Calculated properties

Calculations on strontium iron niobate (Sr2FeNbO6) [Fm-3m, no. 225] with r²SCAN (remark: not the ground state; doubtful: two programs disagree under PBEsol) yield a cell volume per atom of 12.6 Å3/atom. With PBEsol+D3(BJ), we obtain for ordered AlP0.8As0.2 [Imm2, no. 44] a cell volume per atom of 20.5 Å3/atom. With HISS, we obtain for TiZn6O8 [Fm-3m, no. 225] (under uniaxial strain of -1.5% in the [111] direction) a calculated smallest valence-to-conduction band gap at the same k-point of 4.366 eV. With r²SCAN, we obtain for SnZrTiHf [P4mm, no. 99] a crystal density of 8.676 g/cm3, a ⟨d_NN⟩ of 2.983 Å, a lattice constant a of 3.605 Å, a c of 6.425 Å and a ⟨d⟩ from the Zr site to its 14 NNs of 3.226 Å. Calculations on cubic spinel zinc silicate with GGA-PBEsol yield a mean electronic dielectric constant ε_∞ of 4.021, a n_∞ (orientational average) of 2.005 and an optical anisotropy Δn (n_e − n_o) of 0.000. In the lab, Zn2SiO4 (willemite, R-3) shows a refractive index of 1.69 (at 589 nm, single value listed) and a size of the birefringence of 0.03 (at 589 nm). Calculations on TlRbSe [F-43m] (on the lattice of CsRbSe) with rSCAN yield a calculated electronic band gap of 1.59 eV. With r²SCAN, we obtain for FePdPt2 [P4/mmm] a D(E) averaged from about 0.4 eV below to about 0.4 eV above E_F of 0.744 states/eV per atom, a spin polarization around the Fermi energy of -38.77 %, a highest Γ-point phonon frequency of the simulation cell of 236.2 1/cm, a maximum site-projected spin moment of 3.574 Bohr magnetons and an excess enthalpy over a mechanical mixture of Pm-3m FePt3 and Pm-3m FePd3 of -12.40 meV per atom. Calculations on CaMgSi [F-43m] with PET-MAD-S 1.6+D3(BJ) (machine-learned potential) (remark: without LO-TO splitting) yield a maximum zone-center phonon frequency (no LO-TO splitting) of 279 1/cm. With r²SCAN, we obtain for Cd2KCsSPo2 [Cm, no. 8] (+3.6% equibiaxial strain in (001)) a lowest zone-center optical phonon frequency (negative if imaginary) of 40.81 1/cm. Calculations on CrNb2 [I4/mcm, no. 140] with MACE-MPA-0 (machine-learned potential) yield a B_0 of 174 GPa. Calculations on Sn2MgGeO4 [I4mm, no. 107] with r²SCAN+rVV10 (remark: doubtful) yield a harmonic average of the effective mass of holes over crystal directions of 1.404 m_0. Calculations on AuNi2W [P4/mmm, no. 123] (using the WNi2Cu cell parameters) with HSE yield a calculated electronic band gap of 0.00 eV. With N12, we obtain for Ni4PtZr [F-43m, no. 216] a D(E) averaged from about 0.2 eV below to about 0.2 eV above E_F of 0.998 states/eV per atom, a VRH shear modulus G of 87.31 GPa, a Hill Young's modulus E_H of 230.2 GPa, a C11 of 320.5 GPa, a C12 of 156.5 GPa and a C44 of 91.04 GPa. With r²SCAN, we obtain for Ag3Cu2La [P6/mmm, no. 191] (using the LaPt2Ag3 cell parameters) a basal-plane ρ_e-ph at room temperature of 43.56 micro-ohm cm, a c-axis electron-phonon resistivity at room temperature of 14.04 micro-ohm cm, an electron-phonon coupling constant λ of 0.442 and an electronic mean free path ℓ at room temperature of 6.416 nm. Calculations on ilmenite-type calcium tin oxide (under uniaxial strain of -2% in the [11-20] direction) with CAM-B3LYP (remark: without LO-TO splitting) yield a maximum zone-center phonon frequency (no LO-TO splitting) of 650 1/cm. Calculations on In4ZnP4S [R3m, no. 160] with r²SCAN yield a cell volume per atom of 24.7 Å3/atom. Calculations on CdNaAgSiS4 [I-4, no. 82] with GGA-PBEsol yield a Debye characteristic temperature from elastic data of 240.1 K. Calculations on ZnYSr [P4/nmm, no. 129] with MACE-MPA-0 (machine-learned potential) yield a formation energy per atom of -0.13 eV/atom. Calculations on SiSe2 [I-42d] with HSE06+D3(BJ) yield a cell volume per atom of 24.1 Å3/atom. In the lab, SiSe2 (Ibam) shows a volume of 28.28 Å³/atom (diffraction). With r²SCAN+rVV10, we obtain for SnMn3Nb2 [R-3m, no. 166] a cell volume per atom of 15.5 Å3/atom. With mBEEF, we obtain for Hf3MgN4 [Pm-3m, no. 221] a calculated electronic band gap of 0.00 eV. With LDA, we obtain for Cu2Ni3La [Cmmm, no. 65] a D(E) averaged from about 0.2 eV below to about 0.2 eV above E_F of 0.577 states/eV per atom. With MACE-MPA-0 (machine-learned potential), we obtain for ZnMnNiSr [R3m, no. 160] a cell volume per atom of 21.8 Å3/atom. With HSE, we obtain for IrLiRb2Br6 [P-3m1, no. 164] (remark: without LO-TO splitting) a maximum zone-center phonon frequency (no LO-TO splitting) of 260 1/cm.